First-principles data

According to PBE0@PBE, Mg2C2O3Se3 (C2) has a calculated lowest direct bandgap of 4.269 eV.

According to PW91, LuF3 (Pm-3m) has a calculated lowest direct bandgap of 6.244 eV.

At the PBE0@PBE level, ordered Mg<sub>0.5</sub>Hg<sub>0.5</sub>Al<sub>2</sub>O<sub>4</sub> (F-43m) shows a calculated lowest direct bandgap of 4.802 eV.

In the lab, Li2SrTa2O7 (Cmcm) shows an optical gap of 3.9 eV (roughly, at an unstated temperature, by diffuse reflectance, on a powder). At the HSE03 level, Li2SrTa2O7 (I4/mmm) (+1.2% biaxial strain in the (001) plane) shows a calculated lowest direct bandgap of 3.834 eV.